First-principles data

ordered Mg0.5Zn0.5O(010) (space group #65), 3.9 Å film | SevenNet-l3i5+D3(BJ) (machine-learned potential) | surface energy 3.25 J/m2
Al3 As2 Sb1 (space group #8), neutral vacancy on the arsenic sublattice (V_As), 30-atom cell, from the pure elements | PET-OMat-S (machine-learned potential) | formation energy 3.69 eV
NaH (space group Fm-3m), Cd substituting for Na, 1 in 16 | PBE | computed widest gap near the Fermi level 2.282 eV | computed gap between filled and empty levels 0.000 eV
ordered Ge0.125Si0.875 (space group #146), under -1.5% of biaxial strain in the (0001) plane ({111} on the underlying cubic axes) | GFN1-xTB (tight binding) | density of states within about 0.4 eV of the Fermi level 0.291 states/eV per atom
MgCdSSe (space group Pmm2), neutral Mg-on-Cd antisite, 32-atom cell | PBEsol | computed widest gap near the Fermi level 1.685 eV | computed gap between filled and empty levels 1.685 eV
ordered PtGe0.5Si0.5(010) (space group #26), 12.2 Å film | PBE | surface energy 1.61 J/m2
N1 W1 (space group #186), neutral vacancy on the tungsten sublattice (V_W), 36-atom cell | PBEsol | mean outward shift of the defect site's first shell of neighbours 0.048 Å | largest shift of a host atom 0.226 Å
Br1 Cl5 Mg3, nanosheet | PBEsol | computed band gap 5.65 eV
Ge1 In2 O7 Si1 (space group #74) | r2SCAN (remark: doubtful: the cell and its end members may not have kept one structure) | energy of mixing from In2Ge2O7 and In2Si2O7 in the Fd-3m structure -1.996 meV/atom
2H-WSe2 (space group #194), substitutional bismuth on the selenium site (Bi_Se), 1 in 16 | MACE-MPA-0+D3(BJ) (machine-learned potential) | substitution energy 1.78 eV
Al2 As1 Ga1 P2(010) (space group #44), 11.7 Å film | PBEsol+D3(BJ) (remark: doubtful: it includes the strain energy of another functional's geometry) | surface energy 1.29 J/m2
NbNiSi (space group F-43m), Mn substituting for Nb, 1 in 8 | PBEsol | net spin moment of the cell 5.167 μB | largest spin moment on one atom 3.584 μB
1T-PtSe2 (space group #164) | optB88-vdW | density of states at the Fermi level 0.281 states/eV per atom | mean Fermi velocity 4.049 10⁵ m/s
Co2 Ni1 Si3 Ti3(110) (space group #38), 3.5 Å film | PBE | work function 3.85 eV
Cd1 Se1, (110) thin film, about 13 Å thick | PBE+D4 | electron affinity 4.58 eV
IrNiGe2 (space group Pmn21), (100) surface, 5.4 Å film | PW91 | density of states within about 0.4 eV of the Fermi level 0.523 states/eV per atom
Co1 V3 (space group #223), neutral vacancy on the cobalt sublattice (v_Co), 32-atom cell | LDA | density of states within about 0.4 eV of the Fermi level 1.099 states/eV per atom
Ca1 Cl8 Mg3 (space group #12) | PBE+D3(BJ) | static dielectric constant 5.6
ordered Hf0.8Zr0.2Se2 (space group #12), nanosheet, 2 layers | HSE06@PBE | ionization energy 5.99 eV
ordered Mo0.5W0.5Te2 (space group #12), nanosheet, 2 layers | rev-vdW-DF2 | ionization energy 4.97 eV
Mn1 Ni1(10-10) (space group #166), 4.9 Å film | PBE (remark: doubtful: it includes the strain energy of another functional's geometry) | surface energy 3.11 J/m2
anatase HfO2(001) (space group #141), 13.1 Å film | RPBE | electron affinity 2.07 eV; vs experiment: HfO2 (phase not stated): electron affinity 2.5 eV
Cr1 Se4 W1 (space group #187), neutral vacancy on the chromium sublattice (V_Cr), 24-atom cell | LDA (remark: doubtful: the moment doesn't fit the electron count, so bands are partly filled on this k-mesh) | net spin moment of the cell 2.932 μB | largest spin moment on one atom 0.972 μB
ordered Si1.5Ge0.5C (space group #119) | PBEsol | formation energy 0.14 eV/atom
Cr1 Cu1 S2 (space group #160) | HSE03 | computed widest gap near the Fermi level 0.838 eV | computed gap between filled and empty levels 0.838 eV | largest spin moment on one atom 3.117 μB; vs experiment: ordered moment 2.37 μB (for Cr, by neutron diffraction); Cr1 Cu1 S2 (R3m): band gap 0.83 eV (nanostructure, UV-vis-NIR absorption)
β-Si3N4 (space group P63/m), neutral H interstitial, 28-atom cell, Si-rich | SevenNet-l3i5 (machine-learned potential) | formation energy 1.22 eV
Nb2AsP (space group Imm2) | optB88-vdW | volume 17.2 Å³/atom
CoNiGeSi (space group P21) | PBE | lattice constant a 4.576 Å | lattice constant b 4.555 Å | lattice constant c 4.585 Å | density 7.588 g/cm³ | mean distance to the nearest neighbour 2.369 Å | β of the conventional cell 90.51 °
ordered W0.75Mo0.25 (space group #65) | r²SCAN+SOC | volume 15.9 Å³/atom
Ge1 Mg2 N4 Si1 (space group #7), substitutional aluminum on the silicon site (Al_Si), 1 in 4 | PBE (remark: doubtful: the moment doesn't fit the electron count, so bands are partly filled on this k-mesh) | net spin moment of the cell 0.871 μB | largest spin moment on one atom 0.090 μB
Pt1 Te1 (space group #166), nanosheet, 1 layer | PBE+SOC | work function 4.53 eV
zinc-blende InSb (space group F-43m), (110) surface, 6.9 Å film | PET-MAD-S 1.6+D3(BJ) (machine-learned potential) | surface energy 0.60 J/m2